Calculated properties

Within DFT (r2SCAN), LuNbO₄ (P2/c) is found to have a bulk modulus K of 167 GPa.

Within PBE+D4, ordered AlP₀.₅As₀.₅ (P-4m2) is found to have a bulk modulus K of 81 GPa.

Within MACE-MPA-0 (machine-learned potential), Pt₂CoNiSi₄ (Pm) is found to have a bulk modulus K of 184 GPa.

Within DFT (PBE), TiGeO₄ (Cmmm) (on the lattice of SnGeO4) is found to have a bulk modulus K of 125 GPa.

Within DFT (LDA), rock-salt CrN (Fm-3m) (remark: not the ground state) is found to have a bulk modulus K of 347 GPa. As measured, it has a bulk modulus of 257 GPa (powder, 300 K, synchrotron X-ray diffraction in a large-volume press).

Within DFT (r2SCAN), ZrSiO4 (F-43m) is found to have a bulk modulus K of 110 GPa. In the lab, ZrSiO4 (zircon, I41/amd) shows a bulk modulus of 227 GPa.

PtP2 (C2/c) was studied in SevenNet-l3i5 (machine-learned potential), where its bulk modulus K equals 95 GPa.

RuCuNb₂ (P4/mmm) was studied in DFT (PBEsol), where its bulk modulus K equals 210 GPa.

Within DFT (PBEsol), ordered Ta₀.₅Nb₀.₅Bi (Imm2) is found to have a bulk modulus K of 125 GPa.

rock-salt NbC (Fm-3m) was studied in DFT (PBE), where its bulk modulus K equals 303 GPa. In the lab, it shows a bulk modulus of 307 GPa (initial value from lattice parameter compression, shock-based marker pressure scale, high-pressure X-ray diffraction).

Nb6WC2N5 (P3m1) was studied in MACE-MPA-0 (machine-learned potential), where its bulk modulus K equals 326 GPa.

HgZn3Se4 (Cm) was studied in MACE-MPA-0 (machine-learned potential), where its bulk modulus K equals 51 GPa.

Within DFT (PBEsol), Sn4SeSTe2 (P2/m) (on the lattice of Pb4SeSTe2) is found to have a bulk modulus K of 37 GPa.

Within PET-OMat-S (machine-learned potential), RuCoSi₄ (R-3m) is found to have a bulk modulus K of 159 GPa.

Within MACE-MPA-0 (machine-learned potential), wurtzite AlAs (P63mc) is found to have a bulk modulus K of 86 GPa. Measurements on AlAs (zincblende, F-43m) find a bulk modulus of 74 GPa.

Within DFT (PBEsol), Cu₂InScO₄ (P-3m1) is found to have a bulk modulus K of 142 GPa.